First-principles data

Sc2(SeO3)2(SeO4) (P2_1/c, no. 14) was studied in r²SCAN+rVV10, where its net magnetic moment μ equals 0.00 μ_B/atom.
The (112) surface of AgMgInSe3 (Cm) was studied in r²SCAN+rVV10, where its surface energy per unit area equals 0.53 J m-2.
SrPdIn2 (Cmcm, no. 63) (spin-orbit: if heavy) was studied in r²SCAN, where its lowest principal value of ρ_e-ph at room temperature from r2SCAN with any correction for spin-orbit interaction equals 16.34 micro-ohm cm, its resistivity anisotropy ρ_max/ρ_min (r2SCAN, with any spin-orbit correction) equals 1.73, its electrical resistivity due to phonon scattering at 77 K in the Ziman approximation, using r2SCAN with any correction for spin-orbit interaction equals 4.50 micro-ohm cm, its relative increase in electron-phonon resistivity with temperature at room temperature in r²SCAN (spin-orbit correction included, if any) equals 0.344 % per K, its electron transport relaxation time τ_tr at room temperature (Drude model, r2SCAN, incl. any SOC correction) equals 11.9 fs and its r2SCAN plasma energy including any spin-orbit correction equals 4.39 eV.
Within r²SCAN, Nb2CP MAX phase is found to have a density ρ of 6.96 g/cm³, an E_compound − E_competing phases of 11 meV per atom, a cohesive energy E_c of 6.85 eV atom⁻¹ and a DOS(E_F) of 0.33 per eV per atom. Measurements on it find a density of 7.09 g/cm³ (theoretical density from lattice parameters).
Within r²SCAN, Zr8O3N (P2/m, no. 10) (temperature: 300) is found to have a Γ_4ph/Γ_total of heat-carrying phonons at room temperature (r2SCAN, BTE) of 3.6 %, a phonon mean free path at 50% cumulative lattice thermal conductivity at room temperature (BTE, r2SCAN) of 55.2 nm and a r2SCAN isotope effect P = (κ_pure − κ_nat)/κ_nat on the lattice thermal conductivity at room temperature of 10.76 %.
Cu2Ga2SeS3 (C2, no. 5) was studied in Boltzmann equation in r²SCAN, where its r2SCAN BTE coherent share of κ_lat at room temperature equals 1.39 %, its κ_L anisotropy (max/min) at room temperature from the r²SCAN phonon BTE equals 1.22, its lattice thermal conductivity along the least conductive direction at room temperature (BTE, r2SCAN) equals 8.20 W m⁻¹ K⁻¹, its mean relative phonon linewidth at room temperature (BTE, r2SCAN) equals 2.49 % and its mean phonon thermal conductivity at room temperature calculated with the r2SCAN functional equals 9.2 W m⁻¹ K⁻¹.
Nd5Ir2O12 (C2/m, no. 12) was studied in r²SCAN, where its ΔH_f equals -2.78 eV atom⁻¹.
Li5NbO5 (C2/m, no. 12) was studied in r²SCAN, where its density ρ equals 3.21 g/cm³, its E_compound − E_competing phases equals 35 meV per atom and its cohesive energy E_c equals 5.02 eV atom⁻¹.
Within HSE06, half-Heusler YNiBi is found to have an aa component of the lattice thermal conductivity tensor at room temperature (phonon Boltzmann equation, DFT-HSE06) of 7.65 W m⁻¹ K⁻¹, a lattice thermal conductivity along the b axis at room temperature from the Boltzmann transport equation with HSE06 of 7.65 W m⁻¹ K⁻¹, a lattice thermal conductivity along the c axis at room temperature (BTE, HSE06) of 7.65 W m⁻¹ K⁻¹, a mean free path above which phonons carry half of the heat at room temperature (Boltzmann transport, HSE06) of 37.4 nm, a Tr(κ_L)/3 of the isotope-pure crystal at room temperature from the phonon Boltzmann equation with HSE06 of 7.73 W m⁻¹ K⁻¹ and a fraction of the scattering of heat-carrying phonons arising from four-phonon (4ph) processes in an HSE06 Boltzmann transport calculation at room temperature of 5.4 %.
Within HSE06, Cd3BeSe4 (I-42m, no. 121) is found to have a calculated band gap of 2.02 eV.
AlS (R3m) was studied in r²SCAN+rVV10, where its phonon mean free path at 50% cumulative lattice thermal conductivity at room temperature (BTE, r2SCAN) equals 115.8 nm and its Γ_4ph/Γ_total of heat-carrying phonons at room temperature (r2SCAN, BTE) equals 11.1 %.
Within r²SCAN, from the optical spectrum, Fe4Al3Si (I4/mmm, no. 139) is found to have an intraband plasma frequency of 4.61 eV.
The (101) surface of ScGe2 (Cmcm) was studied in LDA, where its surface energy per unit area equals 1.38 J m-2.
Within r²SCAN+DMFT at 600 K with a fixed double counting, MnCo5 (P-3m1, no. 164) (double counting: fixed, bands: r2scan, kelvin: 600, wavelength: 5000) is found to have an E_g from paramagnetic DMFT optics of 0.0 eV, a reflectance at a wavelength of 5000 nm from dynamical mean-field theory of 89 %, an optical absorption coefficient α at λ = 5000 nm (DMFT) of 40.9 per μm, a ∫σ_DMFT(ω)dω/∫σ_band(ω)dω for ħω below 0.5 eV of 64 %, a DMFT solar absorptance of a flat surface of 29.2 % and a daylight transmittance of a 10 nm film of the metal from dynamical mean-field theory of 21 %.
Within r²SCAN, FeNi6Ge (Fm-3m) is found to have a G of 97 GPa and a Young's modulus E of 252 GPa.
Ti4NbCo5 (P4/mmm, no. 123) was studied in r²SCAN, where its maximum magnetic moment on an individual atom equals 1.57 μB, its saturation magnetization equals 0.47 T, its absolute DOS spin polarization at E_F equals 63 % and its energy of the lowest non-ferromagnetic order relative to the ferromagnetic state equals 13 meV per magnetic atom.
CdBeS2 (Pna2_1, no. 33) was studied in r²SCAN, where its maximum directional lattice thermal conductivity at room temperature from the Boltzmann transport equation with r2SCAN equals 8.35 W m⁻¹ K⁻¹.
Within G0W0 from r²SCAN, spinel CuRh2S4 is found to have a G0W0 electron lifetime at 2 eV of 5.1 fs, an inelastic mean free path (IMFP) of 2 eV electrons from G₀W₀ of 1.8 nm, an inelastic mean free path (IMFP) of 5 eV electrons from G₀W₀ of 2.69 nm, a G0W0 hole lifetime at 2 eV of 2.1 fs and a G0W0 hole inelastic mean free path at 2 eV of 0.3 nm.
the KBaYB6O12(0001) surface (R3, no. 146) was studied in r²SCAN, where its surface energy per unit area equals 0.45 J m-2.
MgHg12 (Im-3, no. 204) was studied in r²SCAN, where its calculated band gap equals 0.00 eV.
orthorhombic Bi4Ti3O12 (Aea2, no. 41) was studied in DD-r²SCANH with spin-orbit coupling, where its calculated band gap equals 3.80 eV. In the lab, it shows a band gap of 3.33 eV (orthorhombic layered perovskite (Aurivillius), powder, UV-vis diffuse reflectance spectroscopy).
Within r²SCAN's bands fitted to HSE06's (with spin-orbit coupling), CuPt-type In0.5Ga0.5P is found to have an E_g used (HSE06+SOC) of 1.64 eV.
V3O7(OH) (P21/m) was studied in r²SCAN+U, where its ΔH_f equals -2.11 eV atom⁻¹.
Within r²SCAN+rVV10, GdAgTe2 (P-42_1m, no. 113) is found to have a maximum magnetic moment on an individual atom of 7.02 μB, a saturation magnetization of 0.00 T and an energy of the lowest non-ferromagnetic order relative to the ferromagnetic state of -1 meV per magnetic atom.